Crystal; Space group; System; Theory; Remark; Result; expt.
CoMnVS4; Cm, #8; spins parallel; MS-PBEl; -; calculated VBM–CBM gap 0.0 eV; -
Sr2TeI2; P-3m1; -; r2SCAN+D3(BJ); -; "directionally averaged hole effective mass (harmonic mean) 0.694 m_e; median of the energy distribution of optical transitions 6.521 eV"; -
V2RuNi3; P4/mmm, #123; -; PBEsol; -; min. optical phonon freq. at Γ (imag. as negative) 103.4 cm^-1; -
Co3Cu5; Pmm2, #25; -; r2SCAN; -; net magnetic moment μ 0.7 μ_B/atom; -
CsKCa2As2; P4mm; -; LDA+SOC; -; calculated min. direct gap 1.441 eV; -
dimolybdenum carbide; Pnma, #62; -; optB86b-vdW; -; near-Fermi-level density of states (DOS, window half-width ≈ 0.4 eV) 0.517 states/eV per atom; -
Hf2S3Te; C2/m, #12; +2% uniaxial strain along [010], other dimensions held; r2SCAN+D3(BJ); -; calculated min. direct gap 0.584 eV; -
CoNiInSb; Pmma, #51; +3% biaxial strain in the (100) plane; HSE06; -; calculated VBM–CBM gap 0.0 eV; -
Sr2LuSbO6; C2/m, #12; -; mBJ; doubtful; directionally averaged hole effective mass (harmonic mean) 1.676 m_e; -
C14H4Te12; P-1, #2; -; HSE06+D3(BJ); -; calculated VBM–CBM gap 0.9 eV; -
Sn2TiSe6; P-31m, #162; -; r2SCAN; doubtful: it includes the strain energy of another functional's geometry; E_f -0.6 eV per atom; -
MnPtSi2; P2_1, #4; spins ferromagnetic; PBEsol; -; "near-Fermi-level density of states (DOS, window half-width ≈ 0.2 eV) 0.312 states/eV per atom; spin polarisation in the vicinity of the Fermi level -37.50 %; highest spin magnetic moment among all atomic sites 1.094 μB"; -
antiperovskite Fe3CuN; -; -; r2SCAN; -; compression modulus 194 GPa; -
C12H12S4; P2_1/c, #14; at 8 GPa; DD-RSH-CAM; -; calculated min. direct gap 2.183 eV; -
Ba2HfS4; Pbam; -; LDA; -; electron effective mass m* 0.48 m_e; -
TaSe2; Fmm2; +1% biaxial strain in the (010) plane; r2SCAN+D3(BJ); -; V/N 23 Å^3/atom; unstrained TaSe2 (P63/mmc): volume = 21.67 Å³/atom (diffraction)